BiBr [P-1], Sn substituting for Bi (site 1 of 4), 1 in 16 by GW (G₀W₀@r2SCAN) (remark: doubtful) => theoretical widest gap in the density of states around E<sub>F</sub> 0.597 eV [observed: undoped BiBr (C2/m): band gap 0.26 eV (4.2 K, scanning tunnelling spectroscopy away from step edges)]
hexagonal francium zinc arsenide (FrZnAs) [#187] by PBEsol (remark: doubtful: the gap is so narrow that the bands may be crossed or inverted) => theoretical lowest direct band-gap energy E<sub>dir</sub> 0.094 eV
monoclinic Sc<sub>6</sub>As<sub>2</sub>SeS [#6] by PBEsol => density of states within about 0.4 eV of the Fermi energy 0.724 states/eV per atom, enthalpy of mixing ΔH<sub>mix</sub> from the P21/m end members Sc<sub>3</sub>AsSe and Sc<sub>3</sub>AsS 4.611 meV/atom
cubic Mn<sub>2</sub>IrAl intermetallic [#216], (110) slab, 6.2 Å thick layer by r2SCAN+rVV10 => work function Φ 4.64 eV
anti-ThCr2Si2-type BiGd<sub>2</sub>O<sub>2</sub>, Ta-for-Gd substitution, 25% Ta doping by MGGAC => density of states within about 0.4 eV of the Fermi energy 0.282 states/eV per atom, spin polarisation near the Fermi level 23.25 %, net spin magnetic moment per cell 21.45 Bohr magnetons, largest local spin magnetic moment μ<sub>spin</sub> 6.816 Bohr magnetons
half-Heusler BiPdYb by BLYP (remark: 4f levels left out) => theoretical band gap 0.00 eV
rhombohedral ZnMg<sub>5</sub>S<sub>5</sub>Se [#146] by MACE-MPA-0 (machine-learned potential) => B<sub>0</sub> 54 GPa
rhombohedral SrCa<sub>2</sub>LaNi<sub>8</sub> intermetallic [#160] by SevenNet-0 (machine-learned potential) => elastic stiffness constant C<sub>44</sub> 22.74 GPa, highest zone-center phonon frequency of the computed cell 229.0 1/cm, enthalpy of mixing ΔH<sub>mix</sub> from the R3m end members Ca<sub>3</sub>LaNi<sub>8</sub> and Sr<sub>3</sub>LaNi<sub>8</sub> 6.770 meV/atom, Poisson's ratio from the Hill-averaged bulk and shear moduli 0.365, polycrystalline longitudinal sound velocity 4.383 km/s, transverse acoustic velocity v<sub>T</sub> in polycrystalline form 2.023 km/s
rhombohedral SiP [#166], 2D sheet, 2-layer-thick film by HSE06+D3 => average nearest-neighbour interatomic distance 2.255 Å, distance between the outermost atomic planes 11.98 Å, average interlayer distance d 7.671 Å
orthorhombic Sr<sub>2</sub>Pd<sub>2</sub>Ga intermetallic [#71], (100) slab, 8.6 Å thick layer by LDA+SOC => work function Φ 3.00 eV
tetragonal cesium magnesium manganese fluoride (Cs<sub>2</sub>MgMnF<sub>6</sub>) [#123] by SevenNet-0+D3(BJ) (machine-learned potential) => elastic stiffness constant C<sub>44</sub> 33.69 GPa, highest zone-center phonon frequency of the computed cell 377.9 1/cm, Poisson's ratio from the Hill-averaged bulk and shear moduli 0.285, polycrystalline longitudinal sound velocity 4.562 km/s, transverse acoustic velocity v<sub>T</sub> in polycrystalline form 2.500 km/s, Debye temperature (elastic) 330.2 K
orthorhombic InAl<sub>3</sub>SbTe<sub>3</sub> [#71] by WC => density of states within about 0.4 eV of the Fermi energy 0.335 states/eV per atom